Calculated properties

Within r²SCANh, trigonal AlBN2 [P3m1] is found to have a calculated band gap E_g of 5.5 eV.
monoclinic InGa5P6 [Cm] was studied in r²SCAN+D3(BJ)-ATM, where its V/N equals 21 Å^3/atom.
Within SevenNet-0 (machine-learned potential), HfNb2GeO8 [Cm] is found to have an E_f of -2.5 eV/atom.
Within PBEsol, Gd2AuSn4 [P-4m2] (-2.4% uniaxial strain along [100]) is found to have a magnetic moment of 2.0 μB/atom.
Within PBEsol, InGa3Al2P6 [P-4m2] (-3% biaxial strain in the (110) plane) is found to have a wavenumber of the lowest-lying optical phonon at the Brillouin zone centre (negative if imaginary) of 56.84 cm-1.
Within PBE, orthorhombic Li4ZrS3O [Cmc21] (+1.6% uniaxial deformation along [100]) (remark: doubtful) is found to have an average electron effective mass of 1.80 m0.
hexagonal Sm3FeGaS7 [P63] was studied in PBE, where its E_f equals -1.8 eV/atom.
Within PBE, monoclinic GeSi3O8 [C2/m] is found to have a hole effective mass (harmonic mean over directions) of 1.311 m0.
Experimentally, W (Im-3m) has a density of 19000 kg/m³ (293 K) and a = 3.16 Å (bcc, 298 K). Within r²SCAN, W (wolfram) is found to have a mass per unit volume of 19.11 g/cm^3, an average nearest-neighbor distance ⟨d_NN⟩ of 2.748 Å, a lattice parameter a of 3.173 Å and a minimum W–neighbor distance d_min of 2.748 Å.
monoclinic GeSi2N4 [Cc] was studied in PBE, where its lattice parameter a equals 6.577 Å, its b equals 9.393 Å, its cell length c equals 5.722 Å, its mass per unit volume equals 4.239 g/cm^3, its average nearest-neighbor distance ⟨d_NN⟩ equals 1.762 Å and its angle β between the conventional lattice vectors a and c equals 125.0 deg.
tetragonal MgZnO2 [P4/mmm] ((001) in-plane biaxial strain of -3%) was studied in PBEsol, where its lattice parameter a equals 2.914 Å, its cell length c equals 4.360 Å, its mass per unit volume equals 5.459 g/cm^3, its average nearest-neighbor distance ⟨d_NN⟩ equals 2.060 Å, its shortest Mg–neighbor distance in the first coordination shell equals 2.060 Å and its maximum first-shell Mg–neighbour separation r_max equals 2.180 Å.
Lu2ScAlO6 [I4/m] (at 8 GPa) was studied in PBEsol, where its average electron effective mass equals 0.89 m0.
Within SCAN, tetragonal YAlN2 [P4/mmm] is found to have a B_0 of 184 GPa.
Within WC, trigonal AuPdSn2 [P-3m1] is found to have a density of states N(E) averaged over approximately E_F ± 0.2 eV of 0.362 states/eV per atom and an average electron speed at the Fermi level of 9.375 10⁵ m/s.
Within PBE, monoclinic InGaAsP [Cm] is found to have a V/N of 25 Å^3/atom.
Within GW (G₀W₀@PBE), wurtzite SiGe [P63mc] is found to have a calculated direct gap E_g,dir of 0.977 eV.
Within PBE, monoclinic Ni4Ag3In3 [P2/m] ((100) in-plane biaxial strain of +0.75%) is found to have a maximum first-shell Ni–neighbour separation r_max of 2.957 Å and a lattice strain Δd/d_0 of the (100) planes of -0.530 %.
γ-trisilicon tetranitride was studied in PBE, where its E − E(P63/m) equals 144.2 meV per atom.
trigonal CdZnTe2 [P3m1] was studied in RPBE, where its calculated band gap E_g equals 0.6 eV.
Within GLLB-SC, ScGaN2 [R-3m] (+1% biaxial strain in the (0001) plane) is found to have a calculated direct gap E_g,dir of 3.735 eV.
Within LDA, MgCoO2 [Pmmm] (+2% biaxial strain in the (100) plane, other dimensions held) is found to have a calculated band gap E_g of 0.0 eV.
Within PET-OMat-S (machine-learned potential), monoclinic InGa5P3Sb3 [Cm] (remark: without LO-TO splitting) is found to have an ω_max(Γ) of 330 cm-1.
monoclinic Cd5Zn3S8 [Cm] was studied in HSE06@PBE, where its calculated direct gap E_g,dir equals 2.155 eV.
Within PBEsol+D3, In3GaSe4 [P3m1] is found to have a B_0 of 33 GPa.
rhombohedral TlInP2 [R3m] was studied in MACE-MPA-0 (machine-learned potential), where its G_VRH equals 20.77 GPa, its Hill Young's modulus E_H equals 56.19 GPa, its elastic modulus C11 equals 95.33 GPa, its elastic modulus C12 equals 49.20 GPa, its elastic modulus C13 equals 45.34 GPa and its elastic modulus C33 equals 101.4 GPa.
Within PBEsol, PdCoSi4 [P4/mmm] (+0.75% biaxial strain in the (001) plane) is found to have a lattice parameter a of 3.814 Å, a cell length c of 5.788 Å, a mass per unit volume of 5.476 g/cm^3, an average nearest-neighbor distance ⟨d_NN⟩ of 2.342 Å, a shortest Co–neighbor distance in the first coordination shell of 2.315 Å and a maximum first-shell Co–neighbour separation r_max of 2.315 Å.
In the lab, unstrained MoS2 (2H, P63/mmc) shows a hole mass of 0.8 m_e (in the basal plane, 20 K, ARPES). 3R-MoS2 [R3m] (+2.4% uniaxial strain along [11-20], other dimensions held) was studied in r²SCAN+rVV10, where its hole effective mass (harmonic mean over directions) equals 0.697 m0, its strain-induced change in total energy equals 6.948 meV per atom and its uniaxial normal stress (compression negative) equals 5.128 GPa.
Within PBEsol, tetragonal Sc2O2Se [I4/mmm] (P = 10 GPa) is found to have a relative volume variation of -7.779 %.
Within PBEsol, CsCl-type sodium iodide is found to have a hole effective mass (harmonic mean over directions) of 0.771 m0.
MgHg2ZnTe4 [Pmm2] was studied in MACE-MPA-0 (machine-learned potential), where its wavenumber of the lowest-lying optical phonon at the Brillouin zone centre (negative if imaginary) equals 23.56 cm-1.
Within r²SCAN+D3(BJ), NaSr2LaTi4O12 [P-42m] is found to have a V/N of 12 Å^3/atom.
1T-SnSSe was studied in LDA, where its elastic modulus C13 equals 19.44 GPa, its elastic modulus C33 equals 31.95 GPa, its elastic modulus C44 equals 11.37 GPa and its VRH Poisson's ratio equals 0.261.